- BiZrO₄ [P-1, no. 2]: r2SCAN+rVV10 V/N 13.0 Å³/atom
- CaSc9ZrO15(BO3) [P63/m]: DFT (r2SCAN) V/N 11.9 Å³/atom
- copper (Cu) [Fm-3m, no. 225]: DFT (r2SCAN) V/N 11.4 Å³/atom [expt.: volume = 11.81 Å³/atom (diffraction)]
- BeAl2O4 [Pnma]: DFT (r2SCAN) V/N 8.1 Å³/atom [expt.: volume = 8.12 Å³/atom (298 K, diffraction)]
- Pb₃GeO₈ [Immm, no. 71]: DFT (r2SCAN) V/N 12.9 Å³/atom
- BaCr2(P2O7)2 [P-1]: r2SCAN+U V/N 13.2 Å³/atom
- Y3BiTe3 [P21/m]: r2SCAN+rVV10 V/N 34.1 Å³/atom
- Ra₂MnS₃ [Pnma, no. 62]: r2SCAN+rVV10 V/N 28.8 Å³/atom
- ordered Cd₀.₂Zn₀.₈O [I-4m2, no. 119]: hybrid DFT (HSE06) V/N 12.7 Å³/atom
- Ca₃MoO₆ [R-3, no. 148]: DFT (r2SCAN) V/N 13.8 Å³/atom
- ZrCu₂Zn [Fm-3m, no. 225]: DFT (r2SCAN) V/N 14.6 Å³/atom [expt.: volume = 14.75 Å³/atom (diffraction)]
- V3N2 [Pmn21]: DFT (r2SCAN) V/N 9.7 Å³/atom
- natisite-type lithium titanium silicate: DFT (r2SCAN) V/N 10.1 Å³/atom
- strontium pyroarsenate (Sr₂As₂O₇) [C2/m, no. 12]: DFT (r2SCAN) V/N 16.2 Å³/atom
- TmSc₂Bi [Cmcm, no. 63]: DFT (r2SCAN) V/N 26.1 Å³/atom
- K₂NaGaP₂ [Ibam, no. 72]: hybrid DFT (HSE06) V/N 25.6 Å³/atom [expt.: volume = 25.56 Å³/atom (diffraction)]
- ZrNi₃Ga₂ [P6₃/mmc, no. 194]: DFT (r2SCAN) V/N 13.6 Å³/atom
- ZnSeO₃·H₂O [P2₁/c, no. 14]: DFT (r2SCAN) V/N 11.3 Å³/atom
- Sc₃AlC₄ [Cm, no. 8]: DFT (r2SCAN) V/N 12.8 Å³/atom
- columbite-type MgV2O6 [Pbcn]: DFT (r2SCAN) V/N 10.1 Å³/atom [expt.: MgV2O6 (C2/m): volume = 11.28 Å³/atom (diffraction)]
- Bi₂FeGaO₆ [R3, no. 146]: r2SCAN+U V/N 12.4 Å³/atom
- La₅SbTe₃I [I4mm, no. 107]: r2SCAN+rVV10 V/N 33.9 Å³/atom
- Ag2CdSiTe4 [I-42m]: r2SCAN+rVV10 V/N 31.0 Å³/atom
- LaZnSn [P6₃/mmc, no. 194]: rev-vdW-DF2 V/N 25.9 Å³/atom